crystal  symmetry  case  functional  volume [Å³ per atom]  measured
monoclinic TiSe2O6  P21/c, no. 14  -3% biaxial strain in the (100) plane  r²SCAN+D3(BJ)-ATM  13.3  unstrained TiSe2O6 (P21/c): volume = 13.75 Å³/atom (diffraction)